Formula, Symmetry, Case, expt., Functional, Remark, Result
orthorhombic NbWMo2Ge8, "Pmmm, no. 47", -, -, AM05, -, density of states within about 0.4 eV of the Fermi level 0.295 states/eV per atom
hexagonal Zr4HgGeC2, "P-6m2, no. 187", -, -, r2SCAN+rVV10, doubtful: it includes the strain energy of another functional's geometry, energy of formation -0.86 eV per atom
Co3Bi2P2, C2/m, -, -, MACE-MPA-0 (machine-learned potential), -, shear modulus (Hill average) 29.33 GPa; Young's modulus (Hill average) 75.54 GPa; Poisson's ratio (Hill average) 0.288; longitudinal speed of sound in a polycrystal 3.265 km/s; transverse speed of sound in a polycrystal 1.783 km/s; elastic Debye temperature 230.8 K
cubic Na4H3F, "Pm-3m, no. 221", +0.5% uniaxial strain along [110], -, rev-vdW-DF2, doubtful, hole mass (harmonic mean over directions) 1.484 m_e
Bi2Sb2S3Te2Se, -, sheet, -, HSE06@PBE, -, calculated smallest direct gap 1.343 eV
CsCl-type RhMg, Pm-3m, -, volume 14.88 Å³/atom (diffraction), GGA-PBE, -, volume 15.8 Å³ per atom
tetragonal Sr2InTaO6, "P4/mmm, no. 123", -, Sr2InTaO6 (C2/m): volume 13.61 Å³/atom (diffraction), r²SCAN, -, volume 13.8 Å³ per atom
hexagonal ZrMn6Sn6, "P6/mmm, no. 191", -, -, optB88-vdW, "doubtful: the average over energy may be far from the value at the Fermi level itself, and can even change the other way", density of states within about 0.4 eV of the Fermi level 0.580 states/eV per atom; spin polarisation near the Fermi level 0.35 %
trigonal GeSi5C5Sn, "P3m1, no. 156", -, -, GGA-PBE, -, density of states within about 0.4 eV of the Fermi level 0.145 states/eV per atom
orthorhombic ordered Sc0.5In0.5N, "Imma, no. 74", -, -, MACE-MPA-0+D3(BJ) (machine-learned potential), -, bulk modulus 193 GPa
orthorhombic ordered NiGe0.25Si0.75, "Amm2, no. 38", -0.75% biaxial strain in the (001) plane, -, r²SCAN, -, "density of states within about 0.2 eV of the Fermi level 0.275 states/eV per atom; energy relative to the unstrained cell 1.253 meV/atom; mean in-plane stress, positive in tension -2.223 GPa"
orthorhombic TiTaC2, "Pmm2, no. 25", -, -, PET-OMAD-S (machine-learned potential), -, volume 10.9 Å³ per atom